Hf4Zr3C3N4 (I4mm) | PET-MAD-S 1.6 (machine-learned potential) (remark: without LO-TO splitting) | maximum zone-center phonon frequency (no LO-TO splitting) 582 cm⁻¹
MgCdSi (I-4m2) | SevenNet-0 (machine-learned potential) (remark: without LO-TO splitting) | maximum zone-center phonon frequency (no LO-TO splitting) 293 cm⁻¹
monoclinic In₄ScAl₃N₈ (Cm) | PET-MAD-S 1.6 (machine-learned potential) (remark: without LO-TO splitting) | maximum zone-center phonon frequency (no LO-TO splitting) 735 cm⁻¹
tetragonal CuAlO₂ (P4mm) | MACE-MPA-0 (machine-learned potential) (remark: without LO-TO splitting) | maximum zone-center phonon frequency (no LO-TO splitting) 718 cm⁻¹; vs experimental value: CuAlO2 (rhombohedral delafossite, R-3m): highest zone-centre phonon = 767.2 cm⁻¹ (Raman spectroscopy)